Calculated properties

Q: What does PET-OMAD-S (machine-learned potential) give for tetragonal TaMoN [P4/nmm, #129]?
A: The G_VRH is 160.1 GPa, the E_Hill is 409.1 GPa, the elastic stiffness coefficient c11 is 481.8 GPa, the elastic stiffness coefficient c12 is 286.6 GPa, the elastic stiffness coefficient c13 is 170.2 GPa and the elastic stiffness coefficient c33 is 548.5 GPa.

Task: estimate the HSE06@PBE result for GaN (-2.25% biaxial strain in the (0001) plane, other dimensions held).
Answer: calculated minimum vertical band gap 3.465 eV
As measured, unstrained GaN (2H, P63mc) has a band gap of 3.39 eV (direct).

Q: What does revPBE give for rock-salt TaC (+1% biaxial strain in the (001) plane)?
A: The DOS within ~0.2 eV of E_F is 0.318 states/eV per atom, the average electron speed at the Fermi level is 9.495 10⁵ m/s, the strain-induced change in total energy is 5.962 meV/atom and the ⟨σ_∥⟩ (tension positive) is 7.702 GPa.

Task: estimate the PBEsol result for half-Heusler ScPdSb [F-43m, #216].
Answer: isotropic Poisson ratio (VRH) 0.301, v_L (polycrystal) 4.971 km/s, transverse acoustic velocity v_T in polycrystalline form 2.652 km/s and θ_D^el 320.9 K

Task: estimate the PBEsol result for MgZnSe2 [P3m1] (-1% biaxial strain in the (0001) plane).
Answer: elastic stiffness coefficient c13 39.02 GPa, elastic stiffness coefficient c33 102.7 GPa, elastic stiffness coefficient c44 14.40 GPa, strain-induced change in total energy 1.817 meV/atom, isotropic Poisson ratio (VRH) 0.353 and v_L (polycrystal) 4.399 km/s

Task: estimate the GLLB-SC result for zinc-blende CdSe [F-43m, #216] (+1% biaxial strain in the (001) plane, other dimensions held).
Answer: electron effective mass m* 0.09 mₑ
Measurements on CdSe (F-43m) find an electron mass of 0.119 m_e (film, doped, 10.5 nm, 4.2 K, cyclotron resonance).

Task: estimate the PBEsol result for tetragonal TaRuAl2 [I-4m2, #119] (remark: without LO-TO splitting).
Answer: highest phonon wavenumber at q = 0 (without LO–TO splitting) 360 1/cm

Q: What does SCAN give for rhombohedral KSe3Br [R3m, #160] (remark: doubtful)?
A: The hole effective mass (harmonic mean over directions) is 2.096 mₑ.

Task: estimate the r2SCAN result for Hf2Li [I4/mmm].
Answer: DOS within ~0.2 eV of E_F 0.516 states/eV per atom, average electron speed at the Fermi level 4.086 10⁵ m/s, G_VRH 29.69 GPa, E_Hill 73.87 GPa, elastic stiffness coefficient c11 146.3 GPa and elastic stiffness coefficient c12 26.13 GPa

Task: estimate the PBE result for hexagonal VSe [P63/mmc, #194] (on the lattice of NiSe) (remark: doubtful; without LO-TO splitting).
Answer: highest phonon wavenumber at q = 0 (without LO–TO splitting) 294 1/cm

Task: estimate the PBEsol result for rock-salt CsH [Fm-3m, #225].
Answer: bulk modulus B_0 10 GPa
When CsH (Fm-3m) is measured, the bulk modulus is 8.1 GPa (Equation of state fit to V(P) over 0-0.8 GPa).

Q: What does PBEsol give for NiH [Fm-3m]?
A: The isotropic Poisson ratio (VRH) is 0.345, the v_L (polycrystal) is 6.415 km/s, the transverse acoustic velocity v_T in polycrystalline form is 3.122 km/s and the θ_D^el is 569.2 K.
As measured, it has a Debye temperature of 366 K.

Task: estimate the PBEsol result for rhombohedral WMoC [R3m, #160].
Answer: DOS within ~0.2 eV of E_F 0.483 states/eV per atom, average electron speed at the Fermi level 5.881 10⁵ m/s, G_VRH 142.1 GPa, E_Hill 371.2 GPa, elastic stiffness coefficient c11 519.9 GPa and elastic stiffness coefficient c12 187.9 GPa

Task: estimate the LDA result for tetragonal GaAlSb2 [P-4m2, #115] (+2.25% biaxial strain in the (001) plane, other dimensions held).
Answer: strain-induced change in total energy 10.82 meV/atom and ⟨σ_∥⟩ (tension positive) 2.606 GPa

Task: estimate the PBE0 result for trigonal LaYO3 [P3m1, #156] (at 1.5 GPa).
Answer: calculated energy band gap 6.35 eV

Q: What does PBEsol give for zinc-blende BP [F-43m, #216] (-1% uniaxial strain along [111])?
A: The a-axis length is 4.506 Å, the crystallographic density D_x is 3.034 g cm⁻³, the average distance from each atom to its closest neighbor is 1.942 Å, the min. B–1NN distance is 1.942 Å, the longest B bond length in the first coordination shell is 1.954 Å and the mean lateral strain ε_lat is 0.097 %.
In the lab, unstrained BP (F-43m) shows a = 4.538 Å. In the lab, unstrained BP (diamond-like, F-43m) shows a density of 2.966 g/cm³.

Q: What does r2SCAN give for fcc Li (+2.4% biaxial strain in the (110) plane)?
A: The DOS within ~0.2 eV of E_F is 0.452 states/eV per atom, the average electron speed at the Fermi level is 8.888 10⁵ m/s, the orientationally averaged unscreened plasma frequency is 6.823 eV, the bulk resistivity × MFP, directional mean is 9.901 10⁻¹⁶ Ω m² and the ⟨σ_∥⟩ (tension positive) is 0.480 GPa.
As measured, unstrained Li (Im-3m) has a plasma energy of 6.4 eV (Drude fit to optical data).

Task: estimate the WC result for cubic BeTe [F-43m, #216].
Answer: hole effective mass (harmonic mean over directions) 0.277 mₑ

Task: estimate the PBEsol result for tetragonal ZnF2 (at 6 GPa).
Answer: lowest Γ-point phonon frequency excluding acoustic modes (imaginary reported as negative) -46.01 1/cm

Task: estimate the PBEsol result for B2 RhY [Pm-3m].
Answer: ΔE_f -0.81 eV per atom
Experiment gives it a formation enthalpy of -152 kJ/mol.

Q: What does PET-MAD-S 1.6 (machine-learned potential) give for In [Cmce] (remark: without LO-TO splitting)?
A: The highest phonon wavenumber at q = 0 (without LO–TO splitting) is 159 1/cm.

Q: What does HSE06@PBE give for HgAl2Se4 [I-4] (on the lattice of HgAl2S4)?
A: The calculated energy band gap is 2.59 eV.

Task: estimate the vdW-DF-C09 result for trigonal BaAg2S2 [P-3m1, #164].
Answer: cell volume per atom 23.0 Å^3/atom
In experiments on BaAg2S2 (P-3m1), the volume is 23.97 Å³/atom (diffraction).

Q: What does LDA give for AuCu3-type YIn3 [Pm-3m] (+1% biaxial strain in the (001) plane) (remark: without LO-TO splitting)?
A: The highest phonon wavenumber at q = 0 (without LO–TO splitting) is 172 1/cm.